Relaxed structures from a DFT study of Be on Ca's site in CaF2 (Fm-3m)

They can include metastable forms and reference structures, such as a clean host or a free molecule. Learned potentials proposed many of the starting structures, and made any amorphous part.

A periodic cell (BeCa19F40, charge -2), relaxed in HSE06 with forces of up to 0.14 eV/Å left:
60
Lattice="-2.7192 5.4383 8.1575 8.1575 5.4383 2.7192 -8.1575 5.4383 -2.7192" pbc="T T T"
F -6.663 6.942 -1.249
Ca -5.457 5.484 -0.053
Ca -2.756 2.795 -0.019
Ca -2.736 8.327 0.134
F -1.282 6.763 1.122
F -4.059 4.125 1.273
F -1.376 4.109 1.324
F 1.358 6.798 1.294
F -4.311 9.648 1.343
F 1.323 4.127 1.356
F 3.946 4.174 1.375
F -4.164 6.782 1.354
F -6.795 6.898 1.418
F 1.55 9.398 1.493
F -2.492 8.414 2.497
Ca -0.093 8.276 2.576
Ca 0.041 2.767 2.719
Ca 2.664 5.541 2.691
Ca -2.678 5.573 2.652
Ca -2.746 10.747 2.729
Ca -5.356 8.192 2.761
Be 6.997 5.613 3.071
F -9.429 9.43 3.921
F -1.384 4.109 3.987
F -1.24 6.756 4.008
F 1.382 6.907 4.039
F 4.122 6.862 4.039
F 6.879 6.884 3.996
F -4.071 12.282 3.973
F -1.346 12.256 3.997
F 1.292 4.152 4.074
F -6.75 9.547 4.058
F 1.415 9.62 4.12
F -4.093 9.588 4.179
F -1.201 9.648 4.167
F -4.043 6.817 4.267
Ca -2.548 8.196 5.312
Ca 2.745 8.213 5.392
Ca -5.419 10.944 5.408
Ca -2.684 13.593 5.38
Ca -0.029 5.455 5.453
Ca 0.088 10.954 5.457
F 4.111 9.622 6.629
F -3.87 11.95 6.607
F -1.246 6.954 6.656
F -6.698 9.608 6.748
F 1.405 6.815 6.78
F -3.974 9.227 6.796
F 1.395 9.517 6.809
F -1.275 9.576 6.792
F -1.261 12.244 6.766
F -6.687 12.31 6.803
F 1.444 12.255 6.818
F -4.047 6.312 7.14
Ca -2.662 10.831 8.09
Ca -0.021 13.675 8.117
Ca -0.006 8.146 8.162
Ca 2.728 10.795 8.181
F 3.736 9.043 9.127
F 1.403 12.328 9.484

A periodic cell (BeCa19F40, charge -3, net moment 1 μB), relaxed in HSE06 with forces of up to 0.10 eV/Å left:
60
Lattice="-2.7192 5.4383 8.1575 8.1575 5.4383 2.7192 -8.1575 5.4383 -2.7192" pbc="T T T"
F -6.619 6.948 -1.229
Ca -2.752 2.73 -0.012
Ca -5.424 5.487 -0.043
Ca -2.748 8.424 0.142
F -1.316 6.752 1.105
F -4.04 4.136 1.269
F -1.381 4.104 1.327
F 1.339 6.768 1.292
F 1.296 4.111 1.358
F 3.871 4.148 1.354
F -4.18 6.788 1.368
F -6.806 6.909 1.436
F -4.406 9.632 1.402
F 1.671 9.316 1.58
Ca -0.109 8.299 2.545
F -2.501 8.436 2.478
Ca -2.687 5.572 2.633
Ca -2.726 10.753 2.642
Ca 0.031 2.74 2.7
Ca 2.691 5.554 2.705
Ca -5.358 8.174 2.79
Be 6.852 5.579 2.998
F -9.402 9.43 3.892
F -1.403 4.091 3.974
F -1.273 6.739 3.995
F 6.852 6.902 3.997
F -1.337 12.242 4.01
F -4.05 12.299 3.967
F 1.243 4.158 4.052
F 1.353 6.918 4.053
F 4.02 6.933 4.075
F -6.743 9.553 4.05
F -4.077 9.592 4.187
F -1.196 9.607 4.202
F 1.439 9.657 4.163
F -4.061 6.828 4.26
Ca -2.564 8.171 5.344
Ca -0.013 5.464 5.421
Ca 2.734 8.241 5.421
Ca -5.389 10.949 5.408
Ca -2.678 13.582 5.375
Ca 0.082 10.945 5.466
F -1.165 6.977 6.624
F 4.112 9.649 6.629
F -3.806 11.908 6.57
F -6.649 9.612 6.734
F 1.437 6.813 6.787
F -3.971 9.221 6.814
F 1.397 9.534 6.841
F -1.279 9.579 6.818
F -6.662 12.299 6.803
F -1.244 12.251 6.773
F 1.44 12.253 6.831
F -3.861 6.395 7.039
Ca -2.675 10.82 8.11
Ca -0.019 13.678 8.109
Ca 0.007 8.14 8.167
Ca 2.739 10.805 8.286
F 3.678 8.954 9.056
F 1.361 12.363 9.453

A periodic cell (BeCa19F40, charge -4, net moment 2 μB), relaxed in HSE06 with forces of up to 0.14 eV/Å left:
60
Lattice="-2.7192 5.4383 8.1575 8.1575 5.4383 2.7192 -8.1575 5.4383 -2.7192" pbc="T T T"
F -5.838 7.755 -0.335
Ca -2.781 8.181 -0.065
Ca -2.614 2.644 -0.007
Ca -5.567 5.519 -0.04
Ca -0.027 5.451 -0.001
Be -0.494 0.914 0.892
F -4.138 4.08 1.308
F -1.439 4.155 1.315
F -1.357 6.713 1.274
F -4.024 6.762 1.286
F -4.167 9.556 1.331
F 1.249 4.269 1.391
F 1.311 6.799 1.365
F 3.974 6.781 1.429
F -6.796 6.719 1.644
F 1.621 9.292 1.559
F -1.696 9.087 1.67
Ca -2.716 5.423 2.635
Ca -2.556 10.918 2.637
Ca 2.686 5.434 2.728
Ca -5.381 8.146 2.668
Ca 0.016 8.215 2.709
Ca 0.074 2.695 2.764
F 6.329 5.794 3.028
F -4.065 6.742 3.892
F -1.367 4.116 4.039
F -1.373 6.787 3.965
F -9.351 9.415 3.968
F -4.001 9.496 4.019
F 1.343 6.815 4.053
F 4.044 6.81 4.117
F -6.699 9.449 4.083
F -3.986 12.239 4.074
F 1.343 4.132 4.172
F -1.321 9.538 4.214
F 1.353 9.502 4.192
F -1.326 12.268 4.276
Ca 0.003 5.438 5.449
Ca 2.74 8.149 5.441
Ca -2.668 8.162 5.446
Ca -5.352 10.842 5.382
Ca 0.002 10.847 5.539
Ca -2.682 13.634 5.471
F -4.397 7.145 6.311
F -1.072 7.015 6.514
F -6.707 12.156 6.613
F 1.517 6.679 6.696
F 4.093 9.517 6.732
F -3.984 9.621 6.736
F -6.657 9.511 6.766
F -4.047 12.231 6.766
F 1.365 9.432 6.854
F -1.335 9.578 6.883
F -1.347 12.233 6.882
F 1.369 12.192 6.917
Ca 2.719 10.843 8.195
Ca 0.032 13.615 8.192
Ca -0.217 8.094 8.311
F 3.954 9.355 9.341
F 1.294 9.56 9.485

A periodic cell (BeCa19F40, charge +3, net moment 3 μB), relaxed in DD-RSH-CAM with forces of up to 0.11 eV/Å left:
60
Lattice="-2.7192 5.4383 8.1575 8.1575 5.4383 2.7192 -8.1575 5.4383 -2.7192" pbc="T T T"
F -4.256 4.118 -1.298
F -4.295 6.864 -1.296
Ca -2.754 2.8 -0.053
Ca -0.036 5.445 0.042
Ca -2.697 8.17 0.059
F 0.297 0.484 0.277
Ca -5.279 5.527 0.278
F -0.641 9.218 1.012
F -6.804 6.855 1.199
F -1.353 3.987 1.445
F 1.409 3.952 1.387
F 1.355 6.788 1.358
F -4.011 6.885 1.435
F -3.887 9.577 1.401
F 1.95 9.592 1.389
F -4.025 4.145 1.458
F -1.355 6.733 1.521
Ca 2.844 5.478 2.719
Ca -5.396 8.193 2.743
Ca 0.004 2.897 2.875
Ca -2.686 5.451 2.852
Ca 0.024 8.027 2.855
Ca -2.867 10.943 2.874
F -1.43 9.545 3.932
F 7.033 6.682 4.034
F -4.02 6.874 4.039
F 1.363 9.533 4.02
F -1.419 12.319 3.981
F 1.495 4.121 4.091
F 1.503 6.793 4.107
F 4.258 6.872 4.112
F -6.905 9.513 4.124
F -4.226 9.633 4.117
F -4.18 12.289 4.138
F -1.277 4.135 4.27
F -1.26 6.868 4.379
Ca -0.018 10.857 5.347
Ca 0.213 5.43 5.395
Ca -2.892 8.34 5.405
Ca -2.758 13.578 5.446
Ca 2.759 8.233 5.461
Ca -5.559 10.992 5.49
F -1.603 6.592 6.58
F -4.264 7.125 6.643
F 1.403 9.606 6.745
F -1.383 12.135 6.715
F 1.383 12.233 6.666
F 1.236 6.869 6.828
F -1.37 9.42 6.766
F -4.2 9.733 6.845
F -4.143 12.384 6.848
F 4.12 9.55 6.897
F -1.683 14.769 7.193
Be -2.866 15.423 7.946
Ca 0.026 13.387 8.027
Ca 0.166 8.394 8.138
Ca 2.789 11.01 8.163
F 1.476 9.573 9.523
F 1.312 12.271 9.49
F 4.145 9.787 9.666

A periodic cell (BeCa19F40, charge +2), relaxed in DD-RSH-CAM with forces of up to 0.11 eV/Å left:
60
Lattice="-2.7192 5.4383 8.1575 8.1575 5.4383 2.7192 -8.1575 5.4383 -2.7192" pbc="T T T"
F -4.305 4.135 -1.37
F -4.051 6.826 -1.314
F -6.719 7.114 -1.144
Ca -3.009 3.001 0.025
Ca -0.019 5.422 -0.004
Ca -5.514 5.627 0.037
Ca -2.692 8.174 0.032
F -1.102 1.463 0.568
F 1.196 10.005 0.964
F -1.439 3.891 1.406
F 4.032 4.115 1.366
F -4.202 4.222 1.387
F 1.325 4.301 1.415
F -1.325 6.67 1.416
F 1.442 7.021 1.359
F -4.154 9.561 1.366
F -6.849 6.869 1.469
F -4.067 6.858 1.483
F -1.533 9.389 1.55
F 6.975 5.824 2.506
Ca 2.769 5.502 2.724
Ca -0.071 8.171 2.713
Ca 0.079 2.882 2.839
Ca -2.736 5.445 2.798
Ca -5.448 8.168 2.754
Ca -2.835 10.781 2.776
F -1.433 12.289 3.812
F 1.3 9.557 3.919
F 1.401 4.148 4.121
F 1.401 6.83 4.061
F 4.219 6.877 4.085
F -9.544 9.436 4.082
F -6.855 9.513 4.084
F -4.136 9.489 4.116
F -4.203 12.188 4.073
F -1.352 4.145 4.159
F -1.333 6.871 4.204
F -1.414 9.58 4.167
F -4.045 6.745 4.382
Be -9.87 10.496 5.056
Ca 0.085 5.475 5.36
Ca 2.668 8.169 5.42
Ca -2.708 8.267 5.386
Ca -0.002 10.87 5.39
Ca -2.804 13.511 5.364
Ca -5.532 10.901 5.453
F 1.294 9.48 6.732
F 4.06 9.458 6.727
F -1.356 12.178 6.715
F 1.211 6.813 6.818
F -4.193 9.316 6.796
F -4.076 12.114 6.798
F 1.388 12.171 6.802
F -1.42 9.372 6.865
F -1.522 6.366 7.13
Ca 2.653 10.698 8.07
Ca 0.103 13.467 8.091
Ca -0.013 8.208 8.274
F 4.007 9.393 9.378
F 1.603 12.272 9.495

A periodic cell (BeCa19F40, charge +1, net moment 1 μB), relaxed in DD-RSH-CAM with forces of up to 0.18 eV/Å left:
60
Lattice="-2.7192 5.4383 8.1575 8.1575 5.4383 2.7192 -8.1575 5.4383 -2.7192" pbc="T T T"
F -3.944 4.076 -1.309
F -4.34 6.794 -1.346
Ca -2.62 2.713 0.011
Ca 0.013 5.464 0.021
Ca -2.837 8.076 -0.002
Ca -5.324 5.298 0.125
F 0.123 0.652 0.223
F -0.99 9.441 1.03
F -6.786 6.811 1.125
F 1.384 3.812 1.359
F -3.984 4.059 1.437
F 1.36 6.666 1.399
F -4.087 6.78 1.376
F -1.378 6.846 1.357
F 4.039 6.794 1.371
F -3.934 9.519 1.386
F -1.314 4.141 1.463
F 1.597 9.385 1.614
Ca 2.781 5.423 2.729
Ca 0.097 8.135 2.744
Ca -5.42 8.196 2.717
Ca -2.679 5.499 2.774
Ca -2.709 10.953 2.764
Ca -0.068 2.843 2.855
F -1.336 9.558 3.944
F -4.049 6.846 4.008
F 1.417 4.13 4.109
F -1.296 6.832 4.066
F 1.447 6.828 4.104
F 4.135 6.793 4.083
F -6.952 9.574 4.12
F -4.123 9.56 4.087
F -4.023 12.255 4.099
F -1.352 12.299 4.149
F 6.864 6.834 4.206
F 1.397 9.528 4.2
F -1.318 4.129 4.306
Ca -2.691 8.187 5.45
Ca 0.025 10.932 5.411
Ca 0.087 5.589 5.454
Ca 2.801 8.191 5.474
Ca -5.444 10.875 5.462
Ca -2.737 13.571 5.455
F -4.224 7.027 6.604
F -1.164 6.946 6.734
F 1.365 12.313 6.727
F 1.493 6.863 6.822
F -4.003 9.64 6.836
F -1.308 9.628 6.756
F 1.422 9.615 6.798
F -1.367 12.316 6.833
F -4.176 12.354 6.791
F 4.133 9.546 6.877
F -1.793 14.913 7.287
Be -3.05 15.383 7.947
Ca 0.111 8.283 8.03
Ca 2.727 11.007 8.126
Ca 0.012 13.593 8.257
F 1.414 9.524 9.512
F 4.064 9.724 9.598

A periodic cell (BeCa19F40), relaxed in DD-RSH-CAM:
60
Lattice="-2.7192 5.4383 8.1575 8.1575 5.4383 2.7192 -8.1575 5.4383 -2.7192" pbc="T T T"
F -4.2 6.81 -1.319
Ca -5.442 5.344 -0.005
Ca -0.008 5.421 0.026
Ca -2.721 8.154 0.047
Ca -2.691 2.708 0.092
F 1.129 1.08 0.735
F -6.805 6.808 1.184
F -4.082 4.053 1.341
F 1.44 6.629 1.342
F -1.335 6.766 1.343
F 1.317 3.89 1.395
F -1.37 4.144 1.412
F 3.999 4.119 1.381
F -4.101 6.761 1.426
F -4.168 9.481 1.373
F -1.524 9.385 1.5
F 1.565 9.262 1.555
Ca -2.728 5.456 2.734
Ca -5.473 8.139 2.714
Ca -0.028 8.188 2.686
Ca -2.721 10.864 2.694
Ca -0.118 2.721 2.763
Ca 2.699 5.388 2.752
F -1.389 6.801 4.033
F 1.312 4.077 4.097
F 1.32 6.811 4.067
F 3.989 6.766 4.057
F -6.92 9.482 4.079
F -4.141 9.523 4.076
F -1.362 9.547 4.133
F -4.093 12.234 4.08
F -1.382 4.07 4.199
F -4.104 6.819 4.202
F 1.344 9.547 4.163
F -1.378 12.23 4.188
F 6.603 6.962 4.296
F -9.761 10.165 4.28
Ca 0.032 5.469 5.39
Ca 2.709 8.147 5.426
Ca -2.708 8.235 5.371
Ca -5.464 10.857 5.441
Ca -0.001 10.908 5.44
Ca -2.812 13.573 5.451
F -1.182 7.047 6.607
F 4.086 9.529 6.724
F 1.392 6.773 6.813
F -4.044 9.353 6.822
F -6.702 9.524 6.809
F 1.383 9.504 6.83
F -1.335 9.659 6.83
F -4.112 12.075 6.805
F 1.36 12.205 6.761
F -1.371 12.471 6.851
F -3.476 6.536 7.033
Be -2.091 6.08 7.515
Ca 0.05 8.22 8.165
Ca 2.755 10.789 8.17
Ca 0.067 13.55 8.262
F 3.856 9.262 9.35
F 1.576 12.25 9.5

A periodic cell (BeCa19F40, charge -1, net moment 1 μB), relaxed in DD-RSH-CAM with forces of up to 0.12 eV/Å left:
60
Lattice="-2.7192 5.4383 8.1575 8.1575 5.4383 2.7192 -8.1575 5.4383 -2.7192" pbc="T T T"
F -4.206 6.811 -1.316
Ca -5.437 5.33 -0.03
Ca -0.003 5.383 0.039
Ca -2.716 8.148 0.035
Ca -2.69 2.711 0.072
F 1.111 1.11 0.746
F -6.785 6.786 1.109
F -4.086 4.062 1.332
F 1.309 3.891 1.38
F -1.392 4.141 1.368
F 4.007 4.114 1.374
F 1.42 6.646 1.369
F -4.12 6.788 1.416
F -1.341 6.768 1.35
F -4.153 9.496 1.356
F 1.587 9.244 1.523
F -1.511 9.379 1.497
Ca 2.726 5.436 2.725
Ca -2.752 5.487 2.713
Ca -5.538 8.169 2.704
Ca 0.004 8.171 2.692
Ca -2.72 10.87 2.689
Ca -0.131 2.747 2.827
F 1.37 4.15 4.027
F -1.469 4.173 4.037
F -1.375 6.827 4.027
F 1.323 6.808 4.102
F 4.001 6.782 4.064
F -4.062 9.537 4.058
F -1.315 9.552 4.118
F -1.445 12.174 4.135
F -4.086 12.266 4.102
F -4.084 6.833 4.199
F -6.706 9.578 4.158
F 1.357 9.556 4.159
F 6.614 6.977 4.292
F -9.87 10.183 4.35
Ca 0.017 5.347 5.422
Ca -2.675 8.242 5.353
Ca 2.705 8.15 5.446
Ca -0.01 10.974 5.446
Ca -5.41 10.892 5.455
Ca -2.682 13.6 5.48
F -1.193 7.009 6.6
F 4.061 9.549 6.719
F 1.385 6.797 6.827
F -4.036 9.365 6.798
F -6.689 9.528 6.811
F 1.371 9.507 6.832
F -1.325 9.585 6.809
F 1.434 12.149 6.818
F -4.125 12.091 6.854
F -1.458 12.222 6.926
F -3.515 6.586 7.059
Be -2.132 6.114 7.538
Ca 0.044 13.572 8.113
Ca 0.043 8.206 8.153
Ca 2.772 10.789 8.169
F 3.875 9.247 9.337
F 1.566 12.243 9.504

A periodic cell (BeCa19F40, charge -2), relaxed in DD-RSH-CAM with forces of up to 0.11 eV/Å left:
60
Lattice="-2.7192 5.4383 8.1575 8.1575 5.4383 2.7192 -8.1575 5.4383 -2.7192" pbc="T T T"
F -6.634 6.964 -1.224
Ca -2.767 2.805 -0.025
Ca -5.452 5.482 -0.038
Ca -2.752 8.322 0.139
F -1.295 6.766 1.122
F -4.06 4.131 1.273
F -1.381 4.12 1.32
F 1.351 6.781 1.294
F 1.318 4.128 1.352
F 3.944 4.178 1.376
F -4.163 6.784 1.364
F -6.8 6.904 1.432
F -4.321 9.643 1.351
F 1.596 9.35 1.541
F -2.486 8.427 2.493
Ca -0.094 8.258 2.582
Ca 0.042 2.769 2.717
Ca 2.664 5.538 2.692
Ca -2.678 5.566 2.656
Ca -2.758 10.741 2.739
Ca -5.359 8.192 2.763
Be 6.968 5.664 3.074
F -9.389 9.404 3.892
F -1.39 4.106 3.977
F -1.242 6.753 3.996
F 1.377 6.907 4.039
F 4.112 6.866 4.036
F 6.869 6.916 3.977
F -4.067 12.281 3.967
F -1.35 12.258 3.997
F 1.283 4.16 4.066
F -6.738 9.545 4.058
F 1.417 9.629 4.141
F -4.089 9.588 4.176
F -1.201 9.643 4.167
F -4.043 6.819 4.265
Ca -2.543 8.205 5.298
Ca -0.02 5.457 5.442
Ca 2.744 8.216 5.391
Ca -5.418 10.948 5.403
Ca -2.686 13.582 5.381
Ca 0.084 10.949 5.457
F -1.219 6.973 6.632
F 4.105 9.622 6.626
F -3.854 11.934 6.589
F -6.686 9.614 6.743
F 1.413 6.814 6.78
F -3.965 9.215 6.795
F 1.393 9.516 6.818
F -1.274 9.579 6.795
F -1.256 12.236 6.77
F 1.447 12.25 6.821
F -6.678 12.308 6.809
F -4.099 6.32 7.158
Ca -2.665 10.832 8.089
Ca -0.017 13.661 8.119
Ca 0.004 8.153 8.163
Ca 2.729 10.787 8.181
F 3.716 9.021 9.112
F 1.39 12.329 9.477

A periodic cell (BeCa19F40, charge -3, net moment 1 μB), relaxed in DD-RSH-CAM:
60
Lattice="-2.7192 5.4383 8.1575 8.1575 5.4383 2.7192 -8.1575 5.4383 -2.7192" pbc="T T T"
F -6.583 6.977 -1.198
Ca -2.767 2.75 -0.016
Ca -5.424 5.483 -0.027
Ca -2.767 8.418 0.145
F -1.329 6.752 1.107
F -4.038 4.148 1.271
F -1.388 4.115 1.321
F 1.335 6.746 1.294
F 1.289 4.113 1.351
F 3.866 4.149 1.353
F -4.181 6.792 1.38
F -4.421 9.629 1.415
F -6.812 6.919 1.455
F 1.742 9.241 1.655
F -2.484 8.457 2.46
Ca -2.688 5.562 2.636
Ca -0.105 8.28 2.554
Ca -2.733 10.75 2.65
Ca 0.03 2.738 2.693
Ca 2.691 5.55 2.706
Ca -5.362 8.173 2.794
Be 6.853 5.625 3
F -9.355 9.395 3.851
F -1.415 4.083 3.96
F 1.228 4.169 4.038
F -1.283 6.74 3.983
F 6.829 6.934 3.982
F -6.729 9.553 4.05
F -1.342 12.242 4.016
F -4.048 12.296 3.951
F 1.337 6.918 4.053
F 3.998 6.944 4.063
F -4.065 9.589 4.181
F -1.197 9.594 4.209
F 1.446 9.669 4.192
F -4.063 6.83 4.254
Ca -2.565 8.177 5.341
Ca -0.013 5.468 5.408
Ca 2.733 8.244 5.418
Ca -5.384 10.954 5.397
Ca -2.685 13.57 5.376
Ca 0.076 10.938 5.466
F -3.788 11.896 6.545
F -1.15 6.988 6.607
F 4.099 9.65 6.628
F -6.633 9.621 6.729
F 1.44 6.815 6.783
F -3.965 9.219 6.815
F 1.394 9.531 6.848
F -1.278 9.58 6.82
F -1.238 12.24 6.778
F 1.441 12.249 6.836
F -6.651 12.297 6.806
F -3.904 6.412 7.053
Ca -2.678 10.824 8.107
Ca -0.016 13.664 8.114
Ca 0.013 8.15 8.168
Ca 2.737 10.797 8.282
F 3.662 8.94 9.046
F 1.36 12.36 9.446

A periodic cell (BeCa19F40, charge -4, net moment 2 μB), relaxed in DD-RSH-CAM:
60
Lattice="-2.7192 5.4383 8.1575 8.1575 5.4383 2.7192 -8.1575 5.4383 -2.7192" pbc="T T T"
F -5.87 7.712 -0.37
Ca -2.781 8.176 -0.063
Ca -2.634 2.658 -0.036
Ca -5.555 5.51 -0.008
Ca -0.029 5.452 0.005
Be -0.535 0.901 0.886
F -4.153 4.087 1.311
F 4.002 4.126 1.342
F -1.474 4.186 1.279
F -1.367 6.72 1.259
F -4.032 6.771 1.284
F -4.193 9.551 1.326
F 1.241 4.267 1.407
F 1.292 6.788 1.37
F 3.959 6.779 1.43
F 1.707 9.229 1.641
F -6.788 6.726 1.658
F -1.738 9.068 1.703
Ca -2.715 5.432 2.628
Ca -2.597 10.887 2.65
Ca 2.675 5.443 2.726
Ca -5.383 8.147 2.68
Ca 0.011 8.222 2.714
Ca 0.092 2.711 2.793
F 6.306 5.796 3.036
F -4.067 6.739 3.879
F -9.311 9.387 3.925
F -1.36 4.126 4.025
F -1.38 6.789 3.952
F 1.339 6.817 4.049
F -4.005 9.49 4.02
F 4.033 6.811 4.114
F -6.686 9.444 4.083
F -3.973 12.239 4.072
F 1.347 4.132 4.173
F -1.329 9.538 4.234
F 1.34 9.504 4.225
F -1.318 12.274 4.304
Ca 0.019 5.445 5.443
Ca 2.741 8.149 5.44
Ca -5.343 10.847 5.386
Ca -2.664 8.167 5.461
Ca -0.003 10.854 5.544
Ca -2.68 13.628 5.468
F -4.425 7.161 6.289
F -0.985 7.088 6.461
F -6.698 12.163 6.609
F 1.563 6.653 6.673
F -6.624 9.502 6.742
F 4.101 9.518 6.72
F -3.961 9.629 6.717
F -4.036 12.223 6.76
F 1.379 9.438 6.864
F -1.323 9.603 6.903
F -1.347 12.235 6.899
F 1.362 12.182 6.928
Ca 2.71 10.844 8.195
Ca 0.036 13.608 8.19
Ca -0.197 8.128 8.307
F 3.916 9.325 9.307

A periodic cell (BeCa19F40, charge -4), relaxed in DD-RSH-CAM:
60
Lattice="-2.7192 5.4383 8.1575 8.1575 5.4383 2.7192 -8.1575 5.4383 -2.7192" pbc="T T T"
F -5.843 7.745 -0.385
Ca -2.756 2.709 -0.128
Ca -2.847 8.122 -0.113
Ca -5.699 5.544 0.004
Ca -0.023 5.49 0.017
Be -0.233 0.881 0.767
F -4.061 6.744 1.233
F -4.187 4.069 1.278
F -1.471 6.525 1.273
F 1.215 6.833 1.346
F -4.144 9.56 1.343
F 3.979 4.188 1.355
F -1.514 3.748 1.467
F 1.183 4.308 1.468
F 3.88 6.838 1.501
F -1.673 9.042 1.557
F 1.642 9.265 1.616
F -6.779 6.793 1.719
Ca -2.766 5.329 2.634
Ca -2.492 10.85 2.644
Ca -5.329 8.152 2.703
Ca 2.667 5.452 2.762
Ca -0.016 8.26 2.764
Ca 0.146 2.721 2.872
F 6.423 6.163 3.219
F -4.255 6.526 3.796
F -1.529 6.782 3.97
F 1.316 6.836 3.972
F -9.314 9.425 3.95
F -1.337 4.155 4.067
F -6.664 9.305 4.124
F -3.951 9.393 4.074
F -3.865 12.149 4.11
F 1.372 4.154 4.207
F 4.089 6.817 4.16
F -1.372 9.543 4.236
F 1.336 9.523 4.235
F -1.311 12.365 4.248
Ca 2.712 8.106 5.433
Ca -5.304 10.794 5.373
Ca 0.002 5.474 5.45
Ca -0.023 10.872 5.51
Ca -2.694 13.645 5.497
Ca -2.583 8.129 5.658
F -0.466 7.507 6.149
F -4.568 7.249 6.178
F -6.694 12.252 6.436
F 1.773 6.399 6.491
F 4.118 9.386 6.726
F -6.677 9.571 6.74
F -3.998 9.632 6.845
F -4.071 12.241 6.795
F 1.417 9.376 6.885
F -1.331 9.714 6.941
F -1.421 12.281 6.864
F 1.209 12.066 7.008
Ca 2.698 10.823 8.137
Ca -0.003 13.616 8.186
Ca -0.196 8.209 8.284
F 3.89 9.378 9.361

A periodic cell (BeCa19F40, charge -4), relaxed in DD-RSH-CAM with forces of up to 0.15 eV/Å left:
60
Lattice="-2.7192 5.4383 8.1575 8.1575 5.4383 2.7192 -8.1575 5.4383 -2.7192" pbc="T T T"
F -5.954 7.56 -0.461
Ca -2.651 2.698 -0.079
Ca -2.768 8.204 -0.09
Ca -5.518 5.443 0.04
Ca -0.041 5.487 0.07
Be -0.572 0.963 0.672
F -3.974 6.753 1.187
F -4.165 4.045 1.32
F -1.495 4.168 1.269
F -4.172 9.526 1.345
F 3.971 4.179 1.38
F -1.322 6.725 1.412
F 1.31 6.816 1.377
F 1.226 4.272 1.487
F 3.924 6.862 1.499
F -1.652 9.152 1.604
F 1.576 9.309 1.611
F -6.725 6.688 1.684
Ca -2.739 5.386 2.644
Ca -2.579 10.88 2.64
Ca -5.37 8.135 2.719
Ca -0.045 8.196 2.748
Ca 0.089 2.674 2.801
Ca 2.679 5.471 2.772
F 6.232 5.883 2.867
F -4.321 6.483 3.744
F -9.312 9.422 3.924
F -1.311 4.126 3.998
F 1.265 6.8 3.997
F -3.959 9.398 4.046
F -1.569 6.781 4.06
F 1.373 4.087 4.197
F 4.018 6.78 4.168
F -6.677 9.342 4.154
F -1.331 9.549 4.242
F 1.339 9.479 4.226
F -3.853 12.14 4.151
F -1.225 12.306 4.318
Ca 0.032 5.433 5.433
Ca -5.312 10.818 5.391
Ca 2.735 8.125 5.456
Ca -2.666 13.618 5.478
Ca -2.588 8.196 5.646
Ca 0.014 10.854 5.558
F -4.558 7.325 6.095
F -0.62 7.324 6.337
F -6.646 12.307 6.44
F 1.771 6.431 6.491
F 4.158 9.379 6.71
F -6.697 9.618 6.815
F -3.96 9.674 6.766
F 1.411 9.386 6.896
F -4.058 12.251 6.86
F -1.414 12.279 6.907
F -1.317 9.691 6.962
F 1.218 12.112 7.006
Ca 2.694 10.866 8.198
Ca -0.014 13.625 8.214
Ca -0.192 8.203 8.33
F 3.916 9.344 9.283

A periodic cell (BeCa19F40, charge +3, net moment 1 μB), relaxed in HSE06:
60
Lattice="-2.7192 5.4383 8.1575 8.1575 5.4383 2.7192 -8.1575 5.4383 -2.7192" pbc="T T T"
F -4.21 4.075 -1.297
F -4.322 6.824 -1.32
Ca -2.686 2.692 0.029
Ca -0.05 5.443 0.052
Ca -2.715 8.173 0.054
F 0.361 0.641 0.337
Ca -5.335 5.514 0.26
F -0.672 9.353 1.041
F -6.821 6.848 1.202
F 1.35 6.753 1.348
F 4.037 6.817 1.346
F 1.389 3.912 1.385
F -1.364 4.033 1.448
F -4.037 4.106 1.424
F -4.018 6.855 1.418
F -3.889 9.56 1.395
F 2.024 9.484 1.455
F -1.355 6.794 1.574
Ca 2.814 5.437 2.712
Ca -5.391 8.188 2.737
Ca -0.026 2.855 2.848
Ca -2.727 5.42 2.809
Ca 0.11 8.107 2.789
Ca -2.784 10.939 2.826
F -1.403 9.511 3.936
F -4.014 6.872 4.042
F -1.408 12.312 4.039
F 1.48 4.093 4.098
F 7.038 6.698 4.08
F 1.449 6.776 4.098
F 4.197 6.829 4.116
F 1.359 9.541 4.069
F -4.197 9.648 4.101
F -4.131 12.291 4.132
F -6.867 9.487 4.165
F -1.3 4.148 4.256
F -1.287 6.868 4.365
Ca -0.044 10.864 5.37
Ca -2.756 13.607 5.45
Ca 0.209 5.375 5.455
Ca 2.742 8.205 5.463
Ca -2.924 8.355 5.454
Ca -5.518 11.017 5.46
F -1.445 6.742 6.293
F -4.231 7.053 6.676
F -1.41 12.195 6.734
F 1.381 12.221 6.669
F 1.293 6.852 6.821
F -1.431 9.497 6.792
F 1.357 9.582 6.755
F 4.087 9.545 6.882
F -4.273 9.708 6.869
F -4.144 12.379 6.86
F -1.627 14.918 7.188
Be -2.858 15.516 7.943
Ca 0.008 13.383 8.041
Ca 0.093 8.333 8.102
Ca 2.762 10.989 8.15
F 1.458 9.526 9.503
F 4.156 9.803 9.65
